First-principles data

According to LAK, YBiC3N6 (Cm) has a harmonic average of the effective mass of holes over crystal directions of 0.360 m₀ and a median energy of optical excitations of 6.103 eV.
According to GGA-PBEsol, NaCaHfNbO6 (F-43m) (at the lattice parameters of NaSrHfNbO6) (remark: doubtful) has a harmonic average of the effective mass of holes over crystal directions of 1.462 m₀.
According to rSCAN, wurtzite BP (+4.5% shear, axes [1-100] and [11-20]) has a harmonic average of the effective mass of holes over crystal directions of 0.340 m₀, a total energy per atom referenced to zero strain of 13.73 meV/atom and a shear stress τ of 8.392 GPa.
At the GGA-PBEsol level, MgCdZn2S4 (R3m) ((0001) in-plane biaxial strain of -0.75%) shows a harmonic average of the effective mass of holes over crystal directions of 0.509 m₀, a total energy per atom referenced to zero strain of 1.030 meV/atom and an average in-plane normal stress (+ tensile, − compressive) of -0.884 GPa.
At the DFT-LDA level, C26H18Se2 (P-1) (at 2 GPa) (remark: doubtful) shows a harmonic average of the effective mass of holes over crystal directions of 3.255 m₀.
At the r2SCAN+D4 level, C14H12O8S4 (P-1) (at 3 GPa) shows a harmonic average of the effective mass of holes over crystal directions of 2.228 m₀.
At the r2SCAN+SOC level, RbBe4As3 (P4/mmm) (at the lattice parameters of CsBe4As3) shows a harmonic average of the effective mass of holes over crystal directions of 0.271 m₀.
At the optB86b-vdW+U level, Li2InAlSSe3 (P1) shows a harmonic average of the effective mass of holes over crystal directions of 0.632 m₀.
According to SOGGA, I2Br (C2) ([100] axis strained by +1%, remaining dimensions unchanged) (remark: doubtful) has a harmonic average of the effective mass of holes over crystal directions of 0.979 m₀.
At the rev-vdW-DF2 level, TeAsI (C2/m) shows a harmonic average of the effective mass of holes over crystal directions of 0.729 m₀.
According to GGA-PBEsol, Sr2BiSbO6 (R-3) (at 4 GPa) has a harmonic average of the effective mass of holes over crystal directions of 1.141 m₀.
According to r²SCAN, Cu2HgSiS2TeSe (P1) ((001) in-plane biaxial strain of -3%) (remark: doubtful) has a harmonic average of the effective mass of holes over crystal directions of 0.644 m₀.
At the WC level, BeZn3SeTe3 (Amm2) shows a harmonic average of the effective mass of holes over crystal directions of 0.224 m₀.
At the r²SCAN level, BaSiO3 (P2_12_12_1) (-3.6% (100) biaxial strain, out-of-plane dimension fixed) shows a harmonic average of the effective mass of holes over crystal directions of 6.862 m₀, a total energy per atom referenced to zero strain of 20.72 meV/atom and an average in-plane normal stress (+ tensile, − compressive) of -5.819 GPa.
According to GGA-PBEsol, AgBC4N4 (P-43m) (at 6 GPa) (remark: doubtful) has a harmonic average of the effective mass of holes over crystal directions of 2.917 m₀.
According to DFT-LDA, C6H6GaIO2 (P-1) (remark: doubtful) has a harmonic average of the effective mass of holes over crystal directions of 3.009 m₀.
According to GGA-PBEsol, Ga2B2N3P (R3m) has a harmonic average of the effective mass of holes over crystal directions of 0.394 m₀.
At the MGGAC level, C3H9ClSi (P2_1/m) (+5.4% shear, axes [001] and [010]) (remark: doubtful) shows a harmonic average of the effective mass of holes over crystal directions of 2.421 m₀.
According to DFT-LDA, Cs2InCl5 (P4/mmm) (remark: doubtful) has a harmonic average of the effective mass of holes over crystal directions of 1.805 m₀.
At the MS1 level, CaAt2 (P-3m1) ((0001) in-plane biaxial strain of +2%) shows a harmonic average of the effective mass of holes over crystal directions of 0.627 m₀.
At the HSE06+D3 level, InSe (C2/m) ((100) in-plane biaxial strain of -1%) (remark: doubtful) shows a harmonic average of the effective mass of holes over crystal directions of 0.337 m₀. When unstrained InSe (gamma-rhombohedral, R3m) is measured, the hole mass is 0.17 m_e (along c, quoted measured value from earlier work).
According to GGA-PBEsol, Ag3P11 (Cm) (-4.5% biaxial strain in the (001) plane, other dimensions held) has a harmonic average of the effective mass of holes over crystal directions of 0.291 m₀, a total energy per atom referenced to zero strain of 44.58 meV/atom and an average in-plane normal stress (+ tensile, − compressive) of -8.694 GPa.
According to vdW-DF-C09, Pb2CdO3 (I4/mmm) has a harmonic average of the effective mass of holes over crystal directions of 0.468 m₀, an elastic stiffness coefficient c11 of 146.1 GPa, an elastic stiffness coefficient c12 of 73.82 GPa, an elastic stiffness coefficient c13 of 42.91 GPa and an elastic stiffness coefficient c33 of 64.78 GPa.
At the r²SCAN level, Cd5S3Se2 (Cm) shows a harmonic average of the effective mass of holes over crystal directions of 0.320 m₀.